Computed values

[PET-OMat-S (machine-learned potential)] Sr2CN2Cl2 (C2/m): volume = 21.7 Å³/atom; vs observed: volume 20.98 Å³/atom (diffraction)
[PET-OMat-S (machine-learned potential)] FeB (I41/amd): volume = 8.0 Å³/atom; vs observed: FeB (Pnma): volume 8.23 Å³/atom (300 K, diffraction)
[GGA-PBE] Al₂In₂PAs₃ (Pmm2, no. 25): volume = 25.6 Å³/atom
[PET-OMAD-S+D3(BJ) (machine-learned potential)] Al₄GaAs₅ (Cm, no. 8): volume = 22.2 Å³/atom
[GGA-PBEsol] RuCo3Si8 (Cmmm): volume = 13.1 Å³/atom
[r²SCAN] Zn₂Hg₂S₃Se (Pmm2, no. 25): volume = 23.4 Å³/atom
[revPBE+D3(BJ)] BaCa₂PbO (P4/mmm, no. 123): volume = 26.6 Å³/atom
[revPBE+D3] Be2CdZnTe2Se2 (Cm): volume = 23.4 Å³/atom
[SevenNet-l3i5 (machine-learned potential)] rh-indium sesquioxide: volume = 13.3 Å³/atom; vs observed: volume 12.61 Å³/atom (diffraction)
[SevenNet-l3i5 (machine-learned potential)] elemental sulfur (Cmmm, no. 65): volume = 17.0 Å³/atom; vs observed: S (Fddd): volume 25.78 Å³/atom (diffraction)
[GFN1-xTB (tight binding)] Al₆Ga₂P₇Sb (Cm, no. 8): volume = 22.1 Å³/atom
[MACE-MPA-0 (machine-learned potential)] Ru₂Al₃ (I4/mmm, no. 139): volume = 13.8 Å³/atom
[PET-MAD-S 1.6 (machine-learned potential)] PtGe₄ (P4/nbm, no. 125): volume = 17.9 Å³/atom
[GGA-PBE] Sr₄Te₃Se (Pm3̄m, no. 221): volume = 36.3 Å³/atom
[Tersoff (force field)] Si₃Ge₅ (P4̄3m, no. 215): volume = 21.6 Å³/atom
[SevenNet-0 (machine-learned potential)] rubidium trifluorocadmate (Pm3̄m, no. 221): volume = 18.3 Å³/atom